optB88-vdW gives Nb3CrN4 in No. 44 (at a pressure of 3 GPa) a calculated E_g of 0.00 eV.
PBE+D3(BJ) predicts that WAsBr in No. 187 has a D_calc of 9.595 g/cm³, a mean distance to the closest neighbouring atom of 2.601 Å, a lattice parameter a of 3.201 Å and a unit-cell edge length c of 26.43 Å.
GGA-PBEsol predicts that GeSi3O8 in No. 5 (at the lattice parameters of SnSi3O8) (remark: doubtful) has a harmonic mean of the directional hole effective masses of 2.367 m_0.
PBE+U predicts that Er2EuMn9 in No. 166 has a V/N of 16.0 Å^3/atom.
GGA-PBE gives PdNiGe2 in No. 11 a density of electronic states g(E) within roughly 0.2 eV on either side of the Fermi level of 0.321 states/eV per atom.
Stillinger-Weber (force field) predicts that 4H-ZnS ((0001) biaxial strain, ε = +1.5%) has a V/N of 20.0 Å^3/atom. Experimentally, unstrained ZnS (4-layer polytype, P63mc) has a volume of 19.81 Å³/atom (diffraction).
MACE-MPA-0 (machine-learned potential) gives Cu2CoSe3 in P-6m2 (remark: without LO-TO splitting) a highest Γ-point phonon frequency of 250 cm^-1.
PET-OMat-S (machine-learned potential) predicts that Li2GaPTe in No. 123 has an elastic stiffness coefficient c44 of 16.63 GPa and a Poisson's ratio (Voigt–Reuss–Hill average) of 0.319.